Computed values

GGA-PBEsol gives FePd3Cu (space group #12) a cell volume per atom of 13.4 Å³/atom. GGA-PBEsol predicts that Ru2Rh2NiAl5 (space group #99) has a cell volume per atom of 12.9 Å³/atom. r²SCAN predicts that cubic perovskite BaNbO3 (space group #221) has a cell volume per atom of 13.8 Å³/atom. When it is measured, the volume is 13.18 Å³/atom (diffraction). r2SCAN+D3(BJ) predicts that AlInGa4Te3S3 (space group #8) has a cell volume per atom of 26.1 Å³/atom.